Computed values

Compound	Space group	Method	Atomic volume [Å^3/atom]	measured
InAl2Ga3PAs5	Cm	GFN1-xTB (tight binding)	23.2	-
Ti₂Pd₃	Cmcm	MEAM (force field)	15.3	volume 15.33 Å³/atom (diffraction)
MgFeIr2	Fm-3m	SevenNet-0 (machine-learned potential)	14.1	-
Zn₂NI	Pnma	r²SCAN	19.8	-
Zn3BPO7	Cm	GGA-PBEsol	11.0	volume 10.90 Å³/atom (diffraction)
Hf₂CoNiGe₄	Pm	HSE06	15.3	-
BiTeSe4	P-1	r²SCAN+D3(BJ)	27.6	-
Ag9Cu	P4/m	MEAM (force field)	16.3	-